Computed values

ThZn₂Rb₂SeS₄ (space group Cmcm)
functional: DD-r2SCANH with spin-orbit coupling
calculated E_gap: 2.84 eV

In₅CuSe₄S₄ (space group F4̄3m)
functional: HSE06 with spin-orbit coupling
calculated E_gap: 1.09 eV
experiment: In5CuSe4S4 (phase not stated): band gap 1.3 eV (film, spray-pyrolysed)

CuLiSiS₃ (space group Cc)
functional: HSE06
calculated E_gap: 3.06 eV

titanium tantalum carbide Ti₂TaC₃ (space group Immm), (1 3 0) face, slab: large
functional: the study of adsorption in BEEF-vdW (on RPBE's structures)
BEEF-vdW error estimate for E_ads(H): 0.11 eV

TiNaKGeO₅ (space group P4/nmm)
functional: HSE06
calculated E_gap: 5.20 eV

kesterite-type SnCdCu₂S₄, (1 0 0) face
functional: the study of adsorption in HSE06 (starting from r2SCAN+rVV10's structures)
adsorption energy E_ads of O at the HSE06 level: 0.81 eV
adsorption energy E_ads of S at the HSE06 level: -0.72 eV
difference in adsorption energies (O minus S) at the HSE06 level: 1.52 eV

ScNi₄Sn intermetallic (space group F4̄3m)
functional: r²SCAN
volume per atom: 13.3 A^3/atom
experiment: volume 13.67 Å³/atom (diffraction)

iridium zinc telluride Ir₂ZnTe (space group P4/nmm), (0 0 1) face
functional: r²SCAN
surface energy γ: 0.06 J/m²

Ba₂₃HgSb₈B₈O₂₄ (space group P3m1)
functional: DD-RSH-CAM with spin-orbit coupling
calculated E_gap: 1.76 eV

SbS₂ (space group P3̄m1)
functional: r2SCAN+rVV10
enthalpy of formation: -0.15 eV per atom

manganese iron silicide MnFe₄Si₃ (space group Amm2)
functional: r²SCAN
ρ_calc: 6.49 g/cm^3
formation energy with respect to competing phases: 15 meV atom⁻¹
crystal binding energy relative to isolated atoms: 4.76 eV per atom
density of states at the Fermi level: 0.60 per eV per atom

Ga₃In₃Au₄Ag₂O₁₂ (space group C2/m)
functional: HSE06
enthalpy of formation: -1.09 eV per atom

strontium aluminum oxide Sr₄Al₆O₁₃ (space group I4̄3m)
functional: a learned potential, on slabs that it relaxed and DFT didn't
mean surface energy γ of the equilibrium morphology (slabs relaxed by ML force field, not by DFT): 1.47 J/m²
percentage area of the dominant form in the equilibrium habit, from slabs optimised with a machine-learned interatomic potential and not DFT: 44 %
flatness of the Wulff construction from slabs optimized with a machine-learned interatomic potential and not with DFT: 1
Wulff shape elongation (MLIP-relaxed slabs, no DFT relaxation): 1
sphericity Ψ of the Wulff construction from slabs optimized with a machine-learned interatomic potential and not with DFT: 0.98

Fe3O3(AsO4) (space group R3m)
functional: r²SCAN
calculated E_gap: 1.85 eV

Al₂InAsP₂ (space group Cmc2₁), Si-on-P substitution (SiP)
functional: the study of a defect (r2SCAN+rVV10, along one configuration coordinate)
acceptor emission bandwidth at RT: 0.24 eV
defect electron-phonon coupling strength (Huang-Rhys S): 4.0

Ni7In4 (space group P63/mmc)
functional: r²SCAN
volume per atom: 14.1 A^3/atom